At the r2SCAN meta-GGA level, the ordered ScTe₀.₈Se₀.₂ (101) surface (space group C2/m) shows a surface energy of 0.47 J/m2.
At the r2SCAN meta-GGA level, the beta-Sn (001) surface shows a work function of 4.18 eV. Experiment gives Sn (I41/amd) a work function of 4.14 eV (UPS).
According to r2SCAN meta-GGA, LaRhCu (space group Pnma) has a density of 8.65 g/cm³, an energy above competing phases of 85 meV/atom, a cohesive energy of 4.90 eV/atom and a states at Fermi level of 0.38 per eV per atom.
According to r2SCAN+rVV10, Sc3Bi2Te (space group C2/m) has an elongation of the equilibrium shape of 1, a flatness of the equilibrium shape of 1, a mean surface energy of the equilibrium shape of 0.59 J/m², a formation energy of a 5 nm particle of -0.876 eV per atom and a sphericity of the equilibrium shape of 0.81.
According to r2SCAN meta-GGA, B1 ScSe has a density of 5.06 g/cm³, an energy above competing phases of 33 meV/atom, a cohesive energy of 5.08 eV/atom and a states at Fermi level of 0.60 per eV per atom.
According to HSE06 hybrid DFT, In₂Sb₄SnZn (space group I-42m) has a volume of 33.4 Å³/atom.
According to r2SCAN meta-GGA, the BCr₂ (011) surface (space group Fddd) has a work function of 4.02 eV. Experiment gives BCr2 (Fddd) a work function of 2.46 eV (extrapolated to 0 K from linear high-temperature dependence).
According to HSE06 hybrid DFT, zinc-blende AlP (space group F-43m) has a theoretical least direct gap of 4.17 eV. Measurements on it find a smallest direct gap of 3.63 eV (zincblende, at zone centre, extrapolated to 0 K).
At the r2SCAN meta-GGA level, the AsNi₂Te₂ (0001) surface (space group P6₃/mmc) (slab: large) shows an adsorption energy of H by r2SCAN of 0.87 eV, an adsorption energy of OOH by r2SCAN of 4.683 eV and an adsorption energy of H less that of OOH by r2SCAN of -3.81 eV.
At the r2SCAN+rVV10 level, Hf₄NO (space group P2₁/c) shows a volume of 15.1 Å³/atom.
According to r2SCANh, Lu12BiSb3O28 (space group C2/m) has a formation energy of -3.15 eV/atom.
According to HSE06+D3, C₃Sc₄ (space group I-43d) has a formation energy of -0.71 eV/atom.
At the r2SCAN meta-GGA level, Ir₃Mg₂Ti (space group Cmmm) shows a volume of 14.7 Å³/atom.
According to r2SCAN meta-GGA, the AuO₂Tl (11-20) surface (space group R-3m) has a surface energy of 0.64 J/m2.
At the HSE06 hybrid DFT level, P₈S₁₆Se₇WZn₈ (space group Cm) shows a theoretical band gap of 1.30 eV.
According to r2SCAN meta-GGA, HfTi6N7 (space group R-3) has a magnetic moment of 0.00 μB/atom.
At the the study of a defect (r2SCAN, against HSE06's band edges) level, interstitial N in wurtzite CdSe (space group P63mc) shows a defect's formation energy in mid-gap, under the growth that favours it of 4.49 eV and an interstitial's formation energy in mid-gap, from its element of 3.46 eV.
According to r2SCAN+D4, ClZr (space group R-3m) has a volume of 23.0 Å³/atom. When it is measured, the volume is 22.37 Å³/atom (diffraction).
At the RPA on RPBE's orbitals, for r2SCAN's lowest face level, WC-type VN (space group P-6m2) shows a surface energy by the RPA of 3.35 J/m².
According to derived from r2SCAN, and from the RPA on the lowest face (on RPBE's orbitals, with r2SCAN's relaxation), Sr2Rh2Zn (space group Immm) has a ratio of shear modulus times atomic spacing to surface energy by the RPA of 8.4.
At the r2SCAN+rVV10 level, B4C (space group Cm) shows a volume of 7.2 Å³/atom.
According to r2SCAN meta-GGA, NaLaPb2 (space group P4/mmm) has a magnetic moment of 0.00 μB/atom.
At the GGA-PBEsol level, the Hf₃Re (010) surface (space group Immm) shows a surface energy of 2.08 J/m2.
According to r2SCAN+rVV10, Pd₅SiTi (space group P4/mmm) (remark: the magnetic order is undecided) has a largest atomic moment of 0.16 μB, a magnetisation of 0.02 T, a size of the spin polarisation at Fermi level of 49 % and a lead of parallel spins over the best other order of 0.0 meV per magnetic atom.